Computed values

WSSe in P-6m2, No. 187, neutral vacancy on the Se sublattice, supercell of 24 atoms / B3LYP / theoretical largest energy gap near the Fermi level: 1.726 eV / theoretical energy gap between occupied and unoccupied states: 1.726 eV [measured: WSSe (P3m1): optical gap 1.84 eV (film, 1 layer, photoluminescence band centre)]
InAl5N6 in P31m, Zn substituting for Al (site 1 of 2), 1 in 15 / hybrid DFT (HSE06) / theoretical largest energy gap near the Fermi level: 3.098 eV / theoretical energy gap between occupied and unoccupied states: 0.780 eV / total spin moment per cell: 1 μ_B / max. atomic spin moment ms: 0.404 μ_B
8H-zinc sulphide in P6_3mc, No. 186 / DFT-PBEsol / theoretical largest energy gap near the Fermi level: 2.112 eV / theoretical energy gap between occupied and unoccupied states: 2.112 eV [measured: band gap 3.83 eV (8H)]
rhombohedral gallium trifluoride, neutral vacancy on the F sublattice, supercell of 32 atoms / WC / theoretical largest energy gap near the Fermi level: 3.650 eV / theoretical energy gap between occupied and unoccupied states: 0.000 eV [measured: undoped GaF3 (rhombohedral, R-3c): band gap 9.6 eV]
magnesium silicon nitride (MgSiN2) in R-3m, No. 166 / DFT (r2SCAN) / theoretical largest energy gap near the Fermi level: 5.097 eV / theoretical energy gap between occupied and unoccupied states: 5.097 eV [measured: MgSiN2 (Pna21): band gap 5.6 eV (X-ray emission and absorption)]
ordered Sn0.2Si0.8C in R3m, No. 160, neutral vacancy on the Sn sublattice, supercell of 40 atoms / DFT-PBE (remark: doubtful: the moment doesn't fit the electron count, so bands are partly filled on this k-mesh) / theoretical largest energy gap near the Fermi level: 0.565 eV / theoretical energy gap between occupied and unoccupied states: 0.000 eV
cadmium selenide (CdSe) in Cmc2_1, No. 36, (11-20) biaxial strain, ε∥ = -0.8% / HSE06@PBE / theoretical largest energy gap near the Fermi level: 1.449 eV / theoretical energy gap between occupied and unoccupied states: 1.449 eV [measured: unstrained CdSe (hexagonal, P63mc): band gap 1.75 eV]
ordered GaP0.4As0.6 in Cm, No. 8, neutral vacancy on the As sublattice (site 1 of 2), supercell of 30 atoms / rSCAN (remark: doubtful: the moment doesn't fit the electron count, so bands are partly filled on this k-mesh) / theoretical largest energy gap near the Fermi level: 0.498 eV / theoretical energy gap between occupied and unoccupied states: 0.000 eV [measured: undoped GaP0.4As0.6 (alloy, F-43m): band gap 1.91 eV (300 K)]